crystal & space group & system & theory & remark & result & measured \\
\hline
BaCr2As2 & I4/mmm & - & GGA-PBE & not the ground state & average DOS within approximately ±0.2 eV of the Fermi level 0.726 states/eV per atom; spin polarisation near the Fermi level -26.00 %; largest atomic spin magnetic moment 2.328 μ_B & ordered moment = 1.88 μB (ThCr2Si2 type tetragonal, for Cr, 2 K, powder neutron diffraction) \\
rhombohedral ordered Sr0.5Ca0.5F2 & #166 & - & PET-MAD-S 1.6 (machine-learned potential) & - & volume per atom 15 A^3/atom & - \\
cubic nickel monosilicide & #216 & - & GGA-PBEsol & doubtful: it includes the strain energy of another functional's geometry & heat of formation 0.3 eV/atom & NiSi (Pnma): formation enthalpy = -89.6 kJ/mol (298 K) \\
cubic tungsten trioxide & - & -2% strain applied along the [001] axis & MACE-MPA-0 (machine-learned potential) & without LO-TO splitting & highest Γ-point phonon frequency 659 cm^-1 & - \\
monoclinic AlTa2IrCo8 & #8 & - & GGA-PBE & - & magnetization M 0.6 μ_B/atom & - \\
Sc2Te3 & - & sheet, -1% uniaxial strain along a shortest lattice vector & GGA-PBE & - & mean distance to the closest neighbouring atom 2.885 Å; thickness between the outermost atoms 6.933 Å; d_min(Te–first shell) 2.842 Å; distance from Te to its farthest first-shell neighbor 3.073 Å; in-plane transverse strain 0.221 % & - \\
hexagonal tungsten carbide & #186 & - & PET-MAD-S 1.6 (machine-learned potential) & - & compression modulus 261 GPa & WC (WC type, P-6m2): bulk modulus = 384 GPa \\
Al2AsSb & R3m & - & PET-OMat-S (machine-learned potential) & - & frequency of the lowest Γ-point optical mode (negative values denote imaginary frequencies) 57.79 cm^-1 & - \\
tetragonal ordered PbZr0.5Ti0.5O3 & #99 & - & r²SCAN & doubtful & me* 0.98 m0 & - \\
L11 PtCu & - & at 12 GPa & PET-OMAD-S (machine-learned potential) & - & volume per atom 13 A^3/atom & - \\
ε-indium monoselenide & - & - & LDA & - & frequency of the lowest Γ-point optical mode (negative values denote imaginary frequencies) 17.90 cm^-1 & - \\
Hf2WTiO8 & Pm & -2.4% biaxial strain in the (001) plane & GGA-PBEsol & - & average DOS within approximately ±0.4 eV of the Fermi level 0.355 states/eV per atom; largest atomic spin magnetic moment 0.004 μ_B; strain energy 11.42 meV/atom; ⟨σ∥⟩ (tension positive) -6.456 GPa & - \\